{"compound": "rhombohedral TaCoAl10", "space_group": "R-3, #148", "system": "(0001) biaxial strain, ε = -2.4%", "method": "WC", "calculated electronic band gap [eV]": 0.0}
{"compound": "monoclinic W2Mo5", "space_group": "C2/m, #12", "system": "-1% [001] uniaxial strain", "method": "optB88-vdW", "density of states within about 0.2 eV of the Fermi energy [states/eV per atom]": 0.579}
{"compound": "orthorhombic Cs2TeSe2", "space_group": "Cmc2_1, #36", "system": "+1.6% [010] uniaxial strain, lateral dimensions fixed", "method": "PBE", "average nearest-neighbor distance [Å]": 3.038, "shortest Cs nearest-neighbour distance [Å]": 3.710, "first-shell Cs bond distance (max.) [Å]": 4.267}
{"compound": "tetragonal NiHgZn2", "space_group": "P4/mmm, #123", "method": "LDA", "remark": "doubtful", "average electron speed at the Fermi level [10⁵ m/s]": 7.040}
{"compound": "monoclinic W3MnCo4P4", "space_group": "Pm, #6", "system": "(010) biaxial strain, ε = -1.6%", "method": "MACE-MPA-0 (machine-learned potential)", "E(ε) − E(0) [meV atom⁻¹]": 6.936, "average in-plane stress (tensile positive) [GPa]": -6.246}
{"compound": "rhombohedral AgCuTa2O6", "space_group": "R32, #155", "system": "-1% [0001] uniaxial strain", "method": "PBEsol", "E(ε) − E(0) [meV atom⁻¹]": 0.640, "uniaxial stress (tension positive) [GPa]": -1.609}
{"compound": "hexagonal InGaSe2", "space_group": "P6_3mc, #186", "system": "(0001) biaxial strain, ε = -1%", "method": "HSE06@PBE", "calculated electronic band gap [eV]": 1.3}
{"compound": "hexagonal TaTe2 (tantalum ditelluride)", "space_group": "P6_3/mmc, #194", "method": "optB88-vdW", "calculated electronic band gap [eV]": 0.0, "measured": "TaTe2 (C2/m): band gap 0 eV (metallic, no gap)"}